Q: What does BLYP give for Ti3Au (Pm-3m) (on the lattice of Ti3Cu) (remark: without LO-TO splitting)?
A: The highest-frequency Γ mode without LO–TO splitting is 265 cm-1.

Task: estimate the PET-OMAD-S (machine-learned potential) result for Sn₂Si₆C₇Ge (R3m) (remark: without LO-TO splitting).
Answer: highest-frequency Γ mode without LO–TO splitting 867 cm-1

Task: estimate the PET-OMat-S (machine-learned potential) result for SrPdAl₃ (I4mm) (remark: without LO-TO splitting).
Answer: highest-frequency Γ mode without LO–TO splitting 288 cm-1

Q: What does DFT (PBEsol) give for Sc₂W (I4/mmm) (remark: without LO-TO splitting)?
A: The highest-frequency Γ mode without LO–TO splitting is 232 cm-1.

Task: estimate the vdW-DF3-opt1 result for YIrP (P6̄m2) (remark: without LO-TO splitting).
Answer: highest-frequency Γ mode without LO–TO splitting 351 cm-1

Task: estimate the MACE-MPA-0 (machine-learned potential) result for Pd₂AuCoSn₄ (P3̄m1) (remark: without LO-TO splitting).
Answer: highest-frequency Γ mode without LO–TO splitting 192 cm-1

When HgSe (F-43m) is measured, the highest zone-centre phonon is 133 cm⁻¹ (90 K, Raman scattering).
Q: What does r2SCAN+D3(BJ) give for cinnabar-type HgSe (remark: without LO-TO splitting)?
A: The highest-frequency Γ mode without LO–TO splitting is 222 cm-1.

Q: What does DFT-LDA give for tetragonal CHN (I4mm) (at 1.5 GPa) (remark: without LO-TO splitting)?
A: The highest-frequency Γ mode without LO–TO splitting is 2836 cm-1.

Task: estimate the PET-OMat-S (machine-learned potential) result for NbFe₂Co₈ (C2/m) (remark: without LO-TO splitting).
Answer: highest-frequency Γ mode without LO–TO splitting 266 cm-1

Task: estimate the PET-OMat-S (machine-learned potential) result for CuSnPAs (I212121) (remark: without LO-TO splitting).
Answer: highest-frequency Γ mode without LO–TO splitting 309 cm-1

Q: What does MACE-MPA-0 (machine-learned potential) give for Mo₅CoPd₃Pt (Pmm2) (remark: without LO-TO splitting)?
A: The highest-frequency Γ mode without LO–TO splitting is 210 cm-1.

Q: What does PET-MAD-S 1.6 (machine-learned potential) give for YPt₂Al (P6₃/mmc) (remark: without LO-TO splitting)?
A: The highest-frequency Γ mode without LO–TO splitting is 293 cm-1.

Task: estimate the r2SCAN+D3(BJ) result for Ca2ZnO3 (Immm) (remark: without LO-TO splitting).
Answer: highest-frequency Γ mode without LO–TO splitting 483 cm-1

Task: estimate the PET-MAD-S 1.6 (machine-learned potential) result for V4WC4P (R-3m) (remark: without LO-TO splitting).
Answer: highest-frequency Γ mode without LO–TO splitting 707 cm-1

Q: What does DFT (PBEsol) give for AgCuS (Cmcm) (-1% biaxial strain in the (001) plane) (remark: without LO-TO splitting)?
A: The highest-frequency Γ mode without LO–TO splitting is 317 cm-1.

Task: estimate the MACE-MPA-0 (machine-learned potential) result for SbScO₃ (R3m) (remark: without LO-TO splitting).
Answer: highest-frequency Γ mode without LO–TO splitting 614 cm-1

Task: estimate the PET-OMat-S (machine-learned potential) result for Ni3CuO (Pm-3m) (remark: without LO-TO splitting).
Answer: highest-frequency Γ mode without LO–TO splitting 565 cm-1

Task: estimate the MACE-MPA-0 (machine-learned potential) result for LaCoAs (I4₁md) (remark: without LO-TO splitting).
Answer: highest-frequency Γ mode without LO–TO splitting 208 cm-1

Q: What does MACE-MPA-0 (machine-learned potential) give for CoNiAs (F4̄3m) (remark: without LO-TO splitting)?
A: The highest-frequency Γ mode without LO–TO splitting is 263 cm-1.

Task: estimate the MACE-MPA-0 (machine-learned potential) result for La2Ti2O7 (C2/m) (remark: without LO-TO splitting).
Answer: highest-frequency Γ mode without LO–TO splitting 785 cm-1

Q: What does r2SCAN meta-GGA give for FeCoSi (P63/mmc) (remark: doubtful; without LO-TO splitting)?
A: The highest-frequency Γ mode without LO–TO splitting is 403 cm-1.

Task: estimate the DFT (PBEsol) result for Nb₇Co (Im3̄m) (remark: without LO-TO splitting).
Answer: highest-frequency Γ mode without LO–TO splitting 250 cm-1

Task: estimate the DFT (PBEsol) result for Pd2Co3In2 (C2/m) (remark: without LO-TO splitting).
Answer: highest-frequency Γ mode without LO–TO splitting 251 cm-1

Q: What does HSE06 hybrid DFT give for TaCo₄Au (F4̄3m) (remark: doubtful; without LO-TO splitting)?
A: The highest-frequency Γ mode without LO–TO splitting is 276 cm-1.

Task: estimate the PET-MAD-S 1.6 (machine-learned potential) result for CuBGeS₄ (I4̄) (remark: without LO-TO splitting).
Answer: highest-frequency Γ mode without LO–TO splitting 630 cm-1

Q: What does PET-OMAD-S (machine-learned potential) give for ZnSc2SnN4 (Pm) (remark: without LO-TO splitting)?
A: The highest-frequency Γ mode without LO–TO splitting is 657 cm-1.

Q: What does MACE-MPA-0 (machine-learned potential) give for Ca4Au2O (P21/m) (remark: without LO-TO splitting)?
A: The highest-frequency Γ mode without LO–TO splitting is 395 cm-1.

Task: estimate the DFT (PBEsol) result for Mg₃Pt₂Sn₂ (R3̄m) (remark: without LO-TO splitting).
Answer: highest-frequency Γ mode without LO–TO splitting 311 cm-1

Task: estimate the DFT (PBEsol) result for MnNb₄ (C2/m) (remark: without LO-TO splitting).
Answer: highest-frequency Γ mode without LO–TO splitting 243 cm-1

Task: estimate the PET-MAD-S 1.6 (machine-learned potential) result for BeAg2HfS4 (I-42m) (remark: without LO-TO splitting).
Answer: highest-frequency Γ mode without LO–TO splitting 488 cm-1

Q: What does r2SCAN meta-GGA give for Ti₂Mn₂Pd₂AlGe (P4̄m2) (remark: without LO-TO splitting)?
A: The highest-frequency Γ mode without LO–TO splitting is 337 cm-1.

Q: What does PET-OMat-S (machine-learned potential) give for MoNi₄Cu (I422) (remark: without LO-TO splitting)?
A: The highest-frequency Γ mode without LO–TO splitting is 332 cm-1.